DFT results

DFT (PBEsol) predicts that Mg$_{2}$Zn$_{4}$SeTe$_{5}$ (space group P3m1, #156) (same cell size and shape as Cd$_{2}$Zn$_{4}$SeTe$_{5}$) has a G$_{VRH}$ of 17.94 GPa, a modulus of elasticity (Hill average) of 47.45 GPa, a single-crystal elastic constant C11 of 72.58 GPa, a single-crystal elastic constant C12 of 30.50 GPa and a single-crystal elastic constant C13 of 27.80 GPa.

PET-OMat-S (machine-learned potential) gives WNi$_{7}$ (space group P$\bar{6}$m2, #187) a G$_{VRH}$ of 86.20 GPa, a modulus of elasticity (Hill average) of 228.8 GPa, a single-crystal elastic constant C11 of 353.9 GPa, a single-crystal elastic constant C12 of 177.1 GPa, a single-crystal elastic constant C13 of 133.0 GPa and a single-crystal elastic constant C33 of 388.1 GPa.

PET-OMat-S (machine-learned potential) gives RuCuAl$_{3}$ (space group I4mm, #107) a G$_{VRH}$ of 68.80 GPa, a modulus of elasticity (Hill average) of 177.6 GPa, a Poisson's ratio ν$_{H}$ in the Hill approximation of 0.291, a longitudinal wave velocity of the polycrystalline aggregate of 6.295 km/s, a polycrystalline transverse sound velocity of 3.418 km/s and an elastic-constant Debye temperature T$_{D}$ of 472.8 K.

DFT (r2SCAN) predicts that LiCd$_{2}$GaTe$_{4}$ (space group I$\bar{4}$2m, #121) has a G$_{VRH}$ of 14.53 GPa, a modulus of elasticity (Hill average) of 38.24 GPa, a single-crystal elastic constant C11 of 47.17 GPa, a single-crystal elastic constant C12 of 26.32 GPa and a single-crystal elastic constant C13 of 29.68 GPa.

MEAM (force field) predicts that B1 TiC has a G$_{VRH}$ of 156.8 GPa, a modulus of elasticity (Hill average) of 387.1 GPa, a single-crystal elastic constant C11 of 524.3 GPa, a single-crystal elastic constant C12 of 101.9 GPa, a single-crystal elastic constant C44 of 128.3 GPa and a Poisson's ratio ν$_{H}$ in the Hill approximation of 0.234. When it is measured, the shear modulus is 182 GPa (cubic, polycrystal, 293 K, isotropic average from single-crystal data), the Young's modulus is 450 GPa (refractory fibre), the C11 is 500 GPa, the C12 is 113 GPa, the C44 is 178 GPa (halite, single crystal) and the Poisson's ratio is 0.19 (face centered cubic).

MACE-MPA-0 (machine-learned potential) predicts that Mn$_{2}$BiSb$_{3}$ (space group Fmm2, #42) has a G$_{VRH}$ of 22.71 GPa, a modulus of elasticity (Hill average) of 58.85 GPa, a Poisson's ratio ν$_{H}$ in the Hill approximation of 0.296, a longitudinal wave velocity of the polycrystalline aggregate of 3.001 km/s, a polycrystalline transverse sound velocity of 1.616 km/s and an elastic-constant Debye temperature T$_{D}$ of 192.4 K.

SevenNet-0 (machine-learned potential) predicts that Ag2InCl5 (space group Cmcm) has a G$_{VRH}$ of 4.30 GPa, a modulus of elasticity (Hill average) of 11.95 GPa, a Poisson's ratio ν$_{H}$ in the Hill approximation of 0.390, a longitudinal wave velocity of the polycrystalline aggregate of 2.553 km/s, a polycrystalline transverse sound velocity of 1.085 km/s and an elastic-constant Debye temperature T$_{D}$ of 119.0 K.

PET-OMAD-S (machine-learned potential) predicts that La$_{4}$SnTe$_{4}$ (space group C2/m, #12) has a G$_{VRH}$ of 12.26 GPa, a modulus of elasticity (Hill average) of 33.06 GPa, a Poisson's ratio ν$_{H}$ in the Hill approximation of 0.349, a longitudinal wave velocity of the polycrystalline aggregate of 3.043 km/s, a polycrystalline transverse sound velocity of 1.467 km/s and an elastic-constant Debye temperature T$_{D}$ of 145.6 K.